Calculated properties

We ran r2SCAN+SOC on rhombohedral ordered InAs0.25Sb0.75 [R3m] (cell parameters taken from In4PSb3) and found that its calculated band gap is 0.00 eV.

When rhombohedral AlCu2La [R-3m] is calculated with MS0, the calculated band gap is 0.00 eV.

We ran HSE06 on tetragonal ordered LiIn0.5Al0.5Se2 [I-4] and found that its calculated band gap is 3.20 eV.

We ran HISS on Au3SbSe4 [I-42m] and found that its calculated band gap is 0.00 eV.

We ran BEEF-vdW on ZrS2Br2 [C2/m] and found that its calculated band gap is 1.53 eV.

We ran TASK on monoclinic Al6P3SbAs2 [Cm] and found that its calculated band gap is 2.05 eV.

When tetragonal AuNi [P4/nmm] (at 4 GPa) is calculated with r²SCAN, the calculated band gap is 0.00 eV.

When cubic AlIr7 [Fm-3m] is calculated with HSE06, the calculated band gap is 0.00 eV.

We ran GLLB-SC on rutile magnesium difluoride [P42/mnm] and found that its calculated band gap is 12.68 eV. In experiments on it, the band gap is 12.4 eV (reflectance).

We ran PBEsol on K2Cd2OSe2 [C2/m] (+1.5% biaxial strain in the (010) plane) and found that its calculated band gap is 1.20 eV.

We ran PBEsol on trigonal CSn3 [P3m1] and found that its calculated band gap is 0.00 eV.

We ran HSEsol on tetragonal indium monobismuthide [P4/nmm] (sheared by +0.75% between the [100] and [001] axes) and found that its calculated band gap is 0.00 eV.

We ran PBEsol on CaTiN2 [R-3m] (on the lattice of CaHfN2) (remark: doubtful: the gap is so narrow that the bands may be crossed or inverted) and found that its calculated band gap is 0.08 eV.

We ran sX-LDA on monoclinic ordered In0.5Al0.25Ga0.25S [C2] and found that its calculated band gap is 1.24 eV.

When orthorhombic AlZnY2 [Amm2] is calculated with vdW-DF-cx, the calculated band gap is 0.00 eV.

We ran LDA on trigonal Zn2MgO3 [P3m1] and found that its calculated band gap is 1.32 eV. In experiments on Zn2MgO3 (alloy, P63mc), the band gap is 3.99 eV (film, optical transmission).